Computed values

Formula	Space group	System	expt.	Functional	Remark	Result
CaAlAsO	P63mc	-	-	SOGGA11	-	lowest zone-center optical phonon frequency (negative if imaginary) 75.03 cm-1
Cd3HgZn2Te3Se3	Cm, monoclinic	-	-	optPBE-vdW	-	volume per atom 31 Å^3/atom
Sc2S3	P2_1/m, monoclinic	-	Sc2S3 (Fddd): optical gap 2.53 eV (at an unstated temperature, by diffuse reflectance, on a powder)	GGA-PBEsol	-	calculated smallest direct gap 1.324 eV
Hg2Zn3S3Se2	R3m	-	-	PET-OMat-S (machine-learned potential)	without LO-TO splitting	maximum zone-center phonon frequency (no LO-TO splitting) 316 cm-1
Rh3PtGa2	P2/m, monoclinic	-	-	optB88-vdW	-	N(E) within ~0.2 eV of E_F 0.746 states/eV per atom
CdAu2Al	P4/mmm, tetragonal	-	-	GGA-PBEsol	without LO-TO splitting	maximum zone-center phonon frequency (no LO-TO splitting) 172 cm-1
Ba4MgTe5	I4/mmm	-	-	GGA-PBEsol	-	bulk elastic modulus 33 GPa
PtAg2Cu4	I4/mmm, tetragonal	-	-	r2SCAN+SOC	-	N(E) within ~0.2 eV of E_F 0.328 states/eV per atom
TiMoAlN	P-6m2, hexagonal	-	-	r²SCAN	-	room-temperature resistivity 61 uOhm cm
Zn2TiSnO6	R3, rhombohedral	-	-	r²SCAN	-	volume per atom 11 Å^3/atom
MgInAl	Imma, orthorhombic	-	-	r2SCAN+SOC	-	formation enthalpy 0.1 eV/atom
AgCd2AlTe4	I-42m	-	-	r²SCAN	-	orientationally averaged effective hole mass (harmonic average) 0.328 m_e
Fe2As2O7	C2/m, monoclinic	on the lattice of Fe2P2O7	-	LDA+SOC	-	net spin moment 0.7 μB/atom
Ge2RuNbO6	R3	-	-	r2SCAN+rVV10	-	formation enthalpy -1.7 eV/atom
Nb2TiSiC4	P3m1, trigonal	-	-	r²SCAN	-	N(E) within ~0.2 eV of E_F 0.460 states/eV per atom
NdNi4Ag	F-43m	-	-	GGA-PBEsol	without LO-TO splitting	maximum zone-center phonon frequency (no LO-TO splitting) 314 cm-1